Q: What does r²SCANh give for Cs2AgF6 [I4/mmm]?
A: The calculated Eg^dir is 1.69 eV and the crystallographic density Dx is 4.37 g cm⁻³.

Task: estimate the r2SCAN result for CuGaO2 [Pna21, #33].
Answer: crystallographic density Dx 5.76 g cm⁻³, energy above the convex hull of competing phases 174 meV per atom and cohesive energy 4.44 eV/atom
Experimentally, CuGaO2 (R-3m) has a density of 6.034 g/cm³ (X-ray).

Q: What does HSEsol give for Tl3AsSe3 [R3m, #160]?
A: The V/N is 28.6 A^3/atom.
As measured, it has a volume of 28.50 Å³/atom (diffraction).

Task: estimate the r2SCAN result for La3Pd4Ge4 [Immm, #71].
Answer: crystallographic density Dx 7.99 g cm⁻³, energy above the convex hull of competing phases -4 meV per atom, cohesive energy 4.94 eV/atom and DOS at EF 0.64 per eV per atom

Task: estimate the r²SCAN+rVV10 result for OsOF2 [Cmc21, #36].
Answer: enthalpy of formation -1.53 eV/atom

Task: estimate the HSE06 result for Ba2BiNbO6 [R-3, #148].
Answer: calculated Eg^dir 3.19 eV, crystallographic density Dx 7.14 g cm⁻³ and energy above the convex hull of competing phases 38 meV per atom
In experiments on Ba2BiNbO6 (double perovskite, R-3), the smallest direct gap is 3.24 eV (film, UV-vis transmission and reflection).

Q: What does r2SCAN give for GdTh2B6C3 [P6/mmm, #191]?
A: The magnetic moment is 0.59 μ_B/atom.

Task: estimate the r²SCAN+rVV10 result for Li2NiCl6 [P-31m, #162].
Answer: V/N 18.7 A^3/atom

Task: estimate the r²SCAN+rVV10 result for MgB2O4 [C2/c, #15].
Answer: V/N 9.6 A^3/atom

Q: What does r2SCAN give for La3MnP3Se [R3m, #160]?
A: The magnetic moment is 0.00 μ_B/atom.

Task: estimate the PBE result for PdCl2 [R3m, #160].
Answer: magnetic moment 0.00 μ_B/atom

Q: What does r²SCAN+rVV10 give for BAsO4 [I-42m, #121]?
A: The crystallographic density Dx is 4.20 g cm⁻³, the energy above the convex hull of competing phases is 184 meV per atom and the cohesive energy is 5.14 eV/atom.
In experiments on BAsO4 (tetragonal, I-4), the density is 3.64 g/cm³ (298 K).